{"formula": "trigonal HgB2C8N8", "sg": "P-3m1", "xc": "r2SCANh", "theoretical band-gap energy [eV]": 6.01}
{"formula": "NbCoSi", "sg": "F-43m", "case": "+4.5% uniaxial strain along [111]", "xc": "LDA", "theoretical band-gap energy [eV]": 0.82}
{"formula": "monoclinic scandium orthovanadate", "sg": "P2/c", "experimental value": "ScVO4 (I41/amd): optical gap 3.49 eV (77 K, lowest band of the luminescence excitation spectrum)", "xc": "HSE06", "theoretical band-gap energy [eV]": 3.33}
{"formula": "hexagonal KNbS2", "sg": "P6_3/mmc", "xc": "HSE06", "theoretical band-gap energy [eV]": 1.30}